DFT results

LaYSe2 (space group R-3m); r2SCAN+rVV10; principal component of the electric field gradient at the lanthanum site -2.16 ×10²¹ V/m²; lanthanum electric field gradient (EFG) asymmetry parameter 0.00; abs(CQ) for La 10.7 MHz; highest ν_NQR(La) 2.30 MHz; principal component of the electric field gradient at the yttrium site 0.11 ×10²¹ V/m²; yttrium electric field gradient (EFG) asymmetry parameter 0.00
kagome LuV6Sn6; r2SCAN; B0 130 GPa
FrCeAgS3 (space group Cmcm); r2SCAN+rVV10; E_f -1.5 eV/atom
Bi2SeS2 (space group R-3m); r2SCAN+rVV10; bulk/shear modulus ratio 1.68; longitudinal wave speed cL 3.02 km/s; shear sound velocity 1.74 km/s; average sound velocity 1.93 km/s; characteristic Debye temperature Θ 191 K; minimum lattice thermal conductivity 0.40 W/m·K
NaCl-type CeTe; r2SCAN+rVV10; Ce local moment 1.16 μB [measured: ordered moment = 0.3 μB (for Ce)]
CuC10O2N2H8S2 (space group P-1); r2SCAN+rVV10; abs(CQ) for Cu 37.5 MHz; highest ν_NQR(Cu) 20.9 MHz; principal component of the electric field gradient at the oxygen site 25.3 ×10²¹ V/m²; oxygen electric field gradient (EFG) asymmetry parameter 0.10; abs(CQ) for O 15.7 MHz; highest ν_NQR(O) 4.69 MHz
FeCrO2Br2 (space group Pmm2); r2SCAN+U+rVV10 shifted to the HSE06 gap; refractive index n (λ → ∞) 2.20; high-frequency relative permittivity 4.85; n at 589 nm 2.34; birefringence Δn at long wavelengths 0.227; birefringence Δn at 589 nm 0.275; photon energy hν at the 1 per micron onset of direct absorption 2.80 eV
SrLaGa4 (space group Immm); r2SCAN; volume-normalized absorption cross section of a small nanosphere in water (400–700 nm) 16 μm²/μm³; volume-normalized absorption cross section of a small nanosphere in water (700–1350 nm) 6.0 μm²/μm³
Y4Ru3Pt (space group Pmmm); r2SCAN; D(EF) with spin-orbit interaction 0.46 per eV per atom; SOC-corrected cohesive energy 5.53 eV/atom
C4H8N2O5 (space group Pnma); r2SCAN+rVV10; electron effective mass along the a axis 2.5 m_0; electron effective mass along [001] 3.0 m_0; electron effective mass me* along the b direction 11 m_0
GdPt2In (space group P6_3/mmc); r2SCAN; imaginary part of the interband dielectric function at 3 eV 11; imaginary part of the interband dielectric function at 5 eV 8.8
Rh3In4 (space group R-3m); r2SCAN (remark: metallic, and in good metals electrons carry most of the heat); κe at room temperature (Wiedemann–Franz, PBEsol) 63 W/m·K; bulk/shear modulus ratio 2.52; longitudinal wave speed cL 4.61 km/s; shear sound velocity 2.34 km/s; average sound velocity 2.63 km/s; characteristic Debye temperature Θ 297 K; minimum lattice thermal conductivity 0.74 W/m·K